formula	symmetry	system	experimental value	theory	remark	result
W2N	I41/amd	-	-	DFT (PBEsol)	-	density of states within about 0.2 eV of the Fermi level 0.564 states/eV per atom
InVO4 (indium vanadate)	Cmmm, No. 65	-	-	LAK	doubtful: it includes the strain energy of another functional's geometry	formation energy -2.2 eV/atom
TiSn2GeO8	Cmm2, No. 35	-	-	r2SCAN meta-GGA	-	electron effective mass 1.06 m_e
Pt3In3BC	Amm2, No. 38	-	-	PET-OMat-S (machine-learned potential)	-	formation energy 0.2 eV/atom
WMoSe4	P-6m2, No. 187	-2.25% [0001] uniaxial strain	-	GFN1-xTB (tight binding)	without LO-TO splitting	highest zone-center phonon 306 cm-1
ScAlO3 (scandium aluminate)	R32, No. 155	+2% [0001] uniaxial strain	unstrained ScAlO3 (Pnma): volume 9.30 Å³/atom (diffraction)	rigid-ion Morse (force field)	-	volume 10 Å³/atom
GeSc2Se2Te2	Imm2, No. 44	-	-	DFT (PBE)	doubtful: the gap is so narrow that the bands may be crossed or inverted	calculated band gap 0.1 eV
cassiterite (stannic oxide)	-	+1.5% [100] uniaxial strain	unstrained SnO2 (P42/mnm): band gap 3.6 eV (bulk)	PW91	-	calculated band gap 0.7 eV
Al3GaO6	R-3, No. 148	R-3 ordered phase, 29% dissimilar pairs	-	DFT (PBEsol)	-	energy relative to the R3 order 1.295 meV/atom
Na3HI2	P4/mmm, No. 123	-	-	r²SCAN+D3(BJ)	-	hole mass (harmonic mean over directions) 1.392 m_e
rhombohedral bismuth	R-3m, No. 166	-	-	PBE+SOC	doubtful	density of states within about 0.4 eV of the Fermi level 0.215 states/eV per atom
Cr3MnSe4	P2/m, No. 10	+3.6% [100] uniaxial strain	-	DFT (PBE)	-	density of states within about 0.2 eV of the Fermi level 0.697 states/eV per atom; spin polarisation near the Fermi level -14.89 %; largest spin moment on one atom 3.624 μB
AgCo7O8	R-3m, No. 166	-	-	AM05	doubtful: it includes the strain energy of another functional's geometry	formation energy -0.5 eV/atom
chalcopyrite silver gallium telluride	-	-	volume 29.51 Å³/atom (diffraction)	DFT (PBE)	-	volume 31 Å³/atom
Fe2Co2BC	Pm, No. 6	-1.5% [100] uniaxial strain	-	DFT (PBEsol)	-	magnetic moment 0.7 μB/atom
InGa3Se2S2	P3m1	at 6 GPa	-	PET-OMat-S+D3(BJ) (machine-learned potential)	-	volume 21 Å³/atom
LiBiSn2O6	R3, No. 146	at 4 GPa	-	HSE06@PBE	-	calculated smallest direct gap 4.030 eV
HfSSe	P21/m	-1.6% uniaxial strain along [001]	-	PBE+D3(BJ)	without LO-TO splitting	highest zone-center phonon 315 cm-1
Al2PAs	R3m	+2.4% biaxial strain in the (0001) plane, other dimensions held	-	DFT (PBEsol)	without LO-TO splitting	highest zone-center phonon 400 cm-1
B20 nickel monosilicide	P2_13, No. 198	-	NiSi (Pnma): volume 12.10 Å³/atom (diffraction)	MACE-MPA-0 (machine-learned potential)	-	volume 11 Å³/atom
LaSb5O12	R-3m, No. 166	+1.2% biaxial strain parallel to (0001)	unstrained LaSb5O12 (R-3m): volume 13.96 Å³/atom (293 K, diffraction)	revPBE	-	volume 16 Å³/atom
Ge3Si3N8	Pm, No. 6	-	-	DFT (PBEsol)	-	calculated band gap 3.3 eV
Ga2TeSe	R3m, No. 160	-1.2% biaxial strain parallel to (0001)	GaTe0.5Se0.5 (alloy, monoclinic, C2/m): band gap 1.8 eV (nanostructure, photoluminescence)	HSE06@PBE	-	calculated band gap 1.2 eV
HfTiN2	P-6m2, No. 187	-	-	MACE-MPA-0 (machine-learned potential)	-	elastic constant C44 126.3 GPa; Poisson's ratio (Hill average) 0.246; longitudinal speed of sound in a polycrystal 6.906 km/s; transverse speed of sound in a polycrystal 4.008 km/s; elastic Debye temperature 602.5 K
LiMnO2	P2/c	-	LiMnO2 (Pmmn): ordered moment 3.69 μB (for Mn, at 11 K, by neutron diffraction, on a powder)	PBE+U	-	largest spin moment on one atom 3.689 μB
Li2AgSn	F-43m, No. 216	at 10 GPa	Li2AgSn (F-43m) at ambient pressure: a = 6.552 Å (diffraction)	DFT (PBEsol)	-	lattice constant a 6.209 Å; density 6.673 g/cm³; mean distance to the nearest neighbour 2.688 Å; shortest distance from Ag to its first shell of neighbours 2.688 Å; longest distance from Ag to its first shell of neighbours 2.688 Å; change in volume -12.44 %
Al2AsPO8	P222	-	-	PBE+D3(BJ)	-	density 2.722 g/cm³; mean distance to the nearest neighbour 1.684 Å; lattice constant a 4.802 Å; lattice constant b 5.052 Å; lattice constant c 7.239 Å; mean distance from the As site to its 4 nearest neighbours 1.744 Å
YMn3Nb3Ge6	P6mm, No. 183	+1.6% biaxial strain parallel to (0001)	-	DFT (PBEsol)	-	lattice constant a 5.467 Å; lattice constant c 8.269 Å; density 7.511 g/cm³; mean distance to the nearest neighbour 2.568 Å; shortest distance from Nb to its first shell of neighbours 2.731 Å; longest distance from Nb to its first shell of neighbours 2.831 Å
rutile titania	-	-3% biaxial strain parallel to (100)	unstrained TiO2 (rutile, P42/mnm): highest zone-centre phonon 826 cm⁻¹ (B2g, highest Raman-active mode)	PET-MAD-S 1.6 (machine-learned potential)	without LO-TO splitting	highest zone-center phonon 806 cm-1
Pd2B	I4/mcm	-	-	DFT (PBEsol)	-	density of states within about 0.2 eV of the Fermi level 0.399 states/eV per atom
WMoP3Sb	Cm	-	-	PET-MAD-S 1.6 (machine-learned potential)	-	lowest optical phonon at the zone centre (negative if imaginary) 133.0 cm⁻¹
orthorhombic zinc germanium nitride	Pna2_1, No. 33	+0.5% biaxial strain parallel to (001)	unstrained ZnGeN2 (Pna21): band gap 3.2 eV	PBE0@PBE	-	calculated band gap 3.6 eV